Computed values

formula & space group & case & functional & remark & result & expt. \\
\hline
ordered Mg$_{0.5}$Zn$_{0.5}$Se & P3m1, no. 156 & 25% unlike-species pairs, P3m1 ordering & PBEsol & - & atomic volume 24.8 Å³ per atom & - \\
TiSn$_2$S$_4$Se$_2$ & P3m1, no. 156 & under +6.75% shear between [1-100] and [0001] & HSE03 & - & calculated band gap 0.66 eV & - \\
chalcopyrite CdGeAs2 & I-42d & - & PBEsol & without LO-TO splitting & highest-frequency Γ mode without LO–TO splitting 258 cm-1 & highest zone-centre phonon = 273.7 cm⁻¹ (room-temperature micro-Raman) \\
NiMn$_2$SnO$_6$ & R3, no. 146 & - & MS2 & - & largest on-site spin moment 4.029 μB & - \\
ordered FeGe$_{0.5}$Si$_{0.5}$ & P-6m2, no. 187 & - & WC & - & density of electronic states g(E) within roughly 0.4 eV on either side of the Fermi level 0.766 states/eV per atom; spin polarization around the Fermi energy -57.14 %; largest on-site spin moment 1.222 μB & - \\
ZrSi$_3$O$_8$ & C2/m, no. 12 & - & PBE & - & conduction-band effective mass 0.99 m0 & - \\
Hf2ZrGeO8 & Pmm2 & - & PBEsol & - & calculated band gap 1.14 eV & - \\
NaH2PO3Te & Cm & - & r2SCAN & doubtful & hole conductivity effective mass (directional harmonic mean) 1.142 m0 & - \\
W$_2$Co$_3$Ni$_3$ & Pmmm, no. 47 & - & PBEsol & - & atomic volume 11.4 Å³ per atom & - \\
Ga3AlP4 & Pmm2 & -2% uniaxial strain along [001] & PBE & - & conduction-band effective mass 0.32 m0 & - \\
MoSe2 & - & sheet, +1% biaxial strain in its plane & PBEsol & - & strain energy per atom 2.416 meV atom⁻¹; mean in-plane stress (σ$_{xx}$ + σ$_{yy}$)/2 (negative in compression) 1.385 N/m & - \\
WNb$_3$S$_7$Se & P3m1, no. 156 & under an applied pressure of 3 GPa & rev-vdW-DF2 & doubtful & density of electronic states g(E) within roughly 0.4 eV on either side of the Fermi level 0.532 states/eV per atom & - \\
ordered GaTe$_{0.5}$Se$_{0.5}$ & R3m, no. 160 & ε_[1-100] = +1.5%, uniaxial & PBE+D3(BJ) & - & calculated band gap 0.24 eV & GaTe0.5Se0.5 (alloy, monoclinic, C2/m): band gap = 1.8 eV (nanostructure, photoluminescence) \\
Mg$_2$LaNi$_9$ & R-3m, no. 166 & -0.5% (0001) biaxial strain & PBEsol & - & density of electronic states g(E) within roughly 0.4 eV on either side of the Fermi level 1.015 states/eV per atom; largest on-site spin moment 0.245 μB; strain energy per atom 0.670 meV atom⁻¹; average in-plane stress (tensile positive) -1.474 GPa & - \\
ordered SnZr$_{0.5}$Ti$_{0.5}$O$_3$ & Amm2, no. 38 & - & PBE & - & atomic volume 14.2 Å³ per atom & - \\
beta-Ga$_2$O$_3$ & C2/m, no. 12 & +2.4% (001) biaxial strain & GFN1-xTB (tight binding) & - & atomic volume 11.6 Å³ per atom & unstrained Ga2O3 (C2/m): volume = 10.44 Å³/atom (273 K, diffraction) \\